First-principles data

With DFT (PBE), we obtain for PbAu2Ca2 [P4/mbm] (+2% axial strain in the [110] direction) (remark: doubtful) a ΔE vs. the undeformed cell of 2.223 meV/atom.
Calculations on Mn2K2O3 [P2_1/c] ((100) plane strained biaxially by -2.25%, remaining dimensions unchanged) with DFT (PBE) yield a highest spin magnetic moment among all atomic sites of 4.325 μ_B, a ΔE vs. the undeformed cell of 8.747 meV/atom and a mean in-plane normal stress in the tension-positive convention of -3.685 GPa.
With DFT (PBE), we obtain for stishovite (SiO2) a theoretical lowest direct bandgap of 5.013 eV. As measured, it has an optical gap of 8.75 eV (single crystal, 290 K, optical absorption threshold).
Calculations on Ag3Al5 [Amm2] (+2.25% uniaxial strain along [001]) with DFT-LDA yield a D(E) averaged from about 0.2 eV below to about 0.2 eV above EF of 0.342 states/eV per atom.
With DFT (PBEsol), we obtain for ZrSi3C4 [P3m1] a V/N of 12 Å^3/atom.
With DFT (PBE), we obtain for TiZrHf2O8 [C222] ((001) biaxial strain, ε = +3.6%) a directionally averaged hole effective mass (harmonic mean) of 1.957 m₀, a ΔE vs. the undeformed cell of 19.18 meV/atom and a mean in-plane normal stress in the tension-positive convention of 6.266 GPa.
With DFT (PBE), we obtain for SnTiSe4 [P-3m1] ((0001) biaxial strain, ε = +1.5%) a D(E) averaged from about 0.2 eV below to about 0.2 eV above EF of 0.205 states/eV per atom.
Calculations on Cd6S3SeTe2 [P3m1] with PET-OMat-S (machine-learned potential) yield a bulk modulus B of 44 GPa.